compound, space group, system, theory, result, experiment
Rb₃CaAsI₂, "R3m, rhombohedral", -, r2SCAN, volume 44.5 Å³/atom, -
HeSiO₂, "I-42d, tetragonal", -, PBE0, magnetic moment 0.00 μB/atom, -
BaCeO₃, "R-3, rhombohedral", -, r2SCAN, formation energy -3.36 eV/atom, "BaCeO3 (Pnma): formation enthalpy = -1686.5 kJ/mol (298.15 K, calorimetry)"
CaEuAuN, "Cmcm, orthorhombic", -, r2SCAN, density 8.22 g/cm³; energy above competing phases -15 meV/atom; cohesive energy 4.11 eV/atom; states at Fermi level 0.58 per eV per atom, -
MnNiH, "P4/mmm, tetragonal", -, r2SCAN, magnetic moment 0.00 μB/atom, -
Li₄BeTeI₄, "P3m1, trigonal", -, r2SCAN, magnetic moment 0.00 μB/atom, -
Tl₃Sb₂O₄F, "Cm, monoclinic", -, vdW-DF-cx, volume 20.8 Å³/atom, -
BaSn(PO₄)₂, "C2/m, monoclinic", -, PBE, volume 14.8 Å³/atom, "volume = 14.13 Å³/atom (293 K, diffraction)"
NaLiAg₂I₄, "P2/m, monoclinic", -, r2SCAN, volume 29.5 Å³/atom, -
Ni₂PtP₆, "P2₁, monoclinic", -, r2SCAN, formation energy -0.51 eV/atom, -
Ag₂Se₇S₈, "C2, monoclinic", -, PBE, density 3.74 g/cm³; energy above competing phases 93 meV/atom; cohesive energy 2.74 eV/atom, -
Ru₃As₄Te₂, "P2₁/c, monoclinic", -, r2SCAN+rVV10, magnetic moment 0.00 μB/atom, -
LiCoCrF₆, "P4₂nm, tetragonal", -, r2SCAN+U, volume 10.9 Å³/atom, -
Ca₅LaAu₂, "Pmc2₁, orthorhombic", -, r2SCAN, largest atomic moment 0.18 μB; magnetisation 0.05 T; size of the spin polarisation at Fermi level 6 %; lead of parallel spins over the best other order 15 meV per magnetic atom, -
BaCrSiS₄, "I-4, tetragonal", -, r2SCAN+rVV10, largest atomic moment 3.33 μB; magnetisation 0.00 T; lead of parallel spins over the best other order -2 meV per magnetic atom, -
ThPdAsN, "P4/nmm, tetragonal", -, r2SCAN, magnetic moment 0.00 μB/atom, -
paratellurite (TeO₂), -, -, "diffusion Monte Carlo on cohesion (with LDA's fixed nodes, against r2SCAN+rVV10)", correction by diffusion Monte Carlo to the cohesive energy -0.37 eV per atom, -
Ni₂(AsO₄)F, "I4₁/amd, tetragonal", transition: Néel, "r2SCAN+U fit to orders, Monte Carlo", Néel temperature by the fit to orders 19 K, -
Cu2Be7Te8, Pm, -, r2SCAN, density 5.38 g/cm³; energy above competing phases 57 meV/atom; cohesive energy 3.43 eV/atom, -
TlCu₂O₂, "Imma, orthorhombic", -, HSE06+D3, magnetic moment 0.20 μB/atom, -
Ca₂PF, "R-3m, rhombohedral", -, r2SCAN, magnetic moment 0.00 μB/atom, -
Li₃Al₂, "R-3m, rhombohedral", -, r2SCAN, magnetic moment 0.00 μB/atom, -
Hf(AsO4)Cl, P4/nmm, -, HSE06, computed band gap 6.13 eV, -
K₂PdCl₄, "P4/mmm, tetragonal", -, HSE06+D3, magnetic moment 0.00 μB/atom, -
BaCrO₂F, "Cmcm, orthorhombic", -, r2SCAN+rVV10, magnetic moment 0.00 μB/atom, -
MgS, "Pm-3m, cubic", -, r2SCAN, magnetic moment 0.12 μB/atom, -
VMoSi4, P4/mmm, -, r2SCAN, formation energy -0.43 eV/atom, -
CaBe2N2, I4/mcm, -, PBE, volume 10.7 Å³/atom, volume = 10.64 Å³/atom (diffraction)
Co2O(PO4), Pnnm, -, r2SCAN+U, volume 12.1 Å³/atom, -
HgAuSF, "C2/c, monoclinic", -, r2SCAN+D4, density 8.95 g/cm³, -
PbMnO₃, "Fd-3m, cubic", -, r2SCAN+rVV10, largest atomic moment 2.40 μB; magnetisation 0.51 T; size of the spin polarisation at Fermi level 89 %; lead of parallel spins over the best other order 12 meV per magnetic atom, -
Y₂RuZn₃, "R-3m, rhombohedral", compare: mixture, PBE, volume in PBE 18.52 Å³ per atom; formation energy in PBE -0.383 eV per atom, -